orthorhombic lutetium oxide chloride (space group Pmmn, No. 59)
functional: DFT-r2SCAN
volume: 21.8 Å³ per atom

rhombohedral lithium silicofluoride (space group R3, No. 146)
functional: DFT-r2SCAN
formation energy: -3.35 eV per atom
experiment: Li2SiF6 (P321): formation enthalpy = -2880 kJ/mol (298.15 K)

rhombohedral As2Li4Sr (space group R-3m, No. 166)
functional: r2SCAN+rVV10
density: 3.31 g/cm³
energy above competing phases: -12 meV/atom
cohesive energy: 3.08 eV/atom

orthorhombic Cu4KSe4 (space group Cmmm, No. 65)
functional: DFT-r2SCAN
volume: 23.6 Å³ per atom

LiNi2P2 (space group I4/mmm)
functional: DFT-r2SCAN
volume: 12.7 Å³ per atom
experiment: volume = 13.04 Å³/atom (diffraction)

trigonal AgDyS2 (space group P-3m1, No. 164)
functional: vdW-DF3-opt2
remark: 4f moments left out
net magnetic moment: 0.00 μB per atom

rhombohedral KRhSe2 (space group R-3m, No. 166)
functional: r2SCAN+rVV10
volume: 22.5 Å³ per atom

hexagonal dinickel silicide (space group P-62m, No. 189)
functional: DFT-PBE
bulk modulus: 194 GPa
experiment: Ni2Si (orthorhombic Pbnm, Pnma): bulk modulus = 147 GPa (x-ray diffraction)

hexagonal Al4C4Si (space group P63mc, No. 186)
functional: DFT-PBE
density: 2.98 g/cm³
cohesive energy: 5.59 eV/atom
experiment: density = 3.03 g/cm³ (hexagonal)

MnVO3 (space group R3c)
functional: DFT-PBE
largest atomic moment: 3.25 μB
magnetisation: 0.00 T
size of the spin polarisation at Fermi level: 0.0 %
lead of parallel spins over the best other order: -56.6 meV per magnetic atom

tetragonal lanthanum orthotantalate (space group I41/amd, No. 141)
functional: DFT-r2SCAN
net magnetic moment: 0.00 μB per atom

orthorhombic CuRb2Sb (space group Cmcm, No. 63)
functional: r2SCAN+rVV10
shear modulus: 7 GPa
Young's modulus: 19 GPa

Cs2Pt3S4 (space group Fmmm)
functional: G0W0 with the Bethe-Salpeter equation (from r2SCAN)
calculated optical gap by G0W0 and the Bethe-Salpeter equation: 2.24 eV
energy of the lowest direct exciton by G0W0 and the Bethe-Salpeter equation: 2.33 eV
calculated binding energy of the exciton that the optical gap counts: 0.56 eV

cubic H6InK2Ru (space group Fm-3m, No. 225)
functional: DFT-r2SCAN
density: 4.15 g/cm³
cohesive energy: 2.54 eV/atom
states at Fermi level: 0.145 per eV per atom

tetragonal Ge2La2MnRu (space group P4/nmm, No. 129)
functional: DFT-r2SCAN
volume: 22.4 Å³ per atom

ScHfC2 (space group P4/nmm)
functional: DFT-r2SCAN
formation energy: -0.70 eV per atom